First-principles data

Within MEAM (force field), Pd3Co [P63/mmc] ((0001) biaxial strain, ε = +1.5%) is found to have a strain energy of 8.147 meV/atom and an avg. in-plane stress (+ = tension) of 6.064 GPa. Within MS-B86bl, Ag2CdSnSTe3 [Cm] (Cm ordering, 50% unlike pairs) (remark: doubtful: it includes the strain energy of another functional's geometry) is found to have a formation energy from the elements of -0.2 eV/atom. CsLaTe2 [P63/mmc] was studied in r²SCAN (remark: without LO-TO splitting), where its ω_max(Γ) equals 155 1/cm. Within HSE, Sn2GeTe3 [C2/c] is found to have a calculated bandgap energy of 0.3 eV. Within LDA, Li2HgSiS2Se2 [Fmm2] is found to have a volume per atom of 21 Å³/atom. BaAsP2 [P-1] was studied in HSE, where its calculated smallest valence-to-conduction band gap at the same k-point equals 1.475 eV, its isotropic shear modulus μ (Hill approximation) equals 24.12 GPa, its VRH-averaged elastic modulus E equals 60.78 GPa, its VRH Poisson's ratio equals 0.260, its polycrystalline longitudinal elastic wave velocity vl equals 4.103 km s⁻¹ and its isotropic aggregate VS equals 2.337 km s⁻¹. CsSbH [C2/m] was studied in HSE, where its formation energy from the elements equals -0.3 eV/atom. Within MACE-MPA-0 (machine-learned potential), cotunnite-type calcium hydride is found to have a volume per atom of 12 Å³/atom. In experiments on it, the volume is 11.98 Å³/atom (diffraction). Within GGA-PBEsol, CdZn3S3Se [Cm] is found to have a calculated bandgap energy of 1.4 eV. Within GGA-PBEsol, PtAgSn6 [R-3] is found to have a volume per atom of 25 Å³/atom. Within GGA-PBEsol, HfFe4Al8 [I4/mmm] (at 2.5 GPa) is found to have a volume per atom of 13 Å³/atom. Within r²SCAN, CdRhF6 [P-31c] is found to have a magnetic moment per atom of 0.1 Bohr magnetons per atom.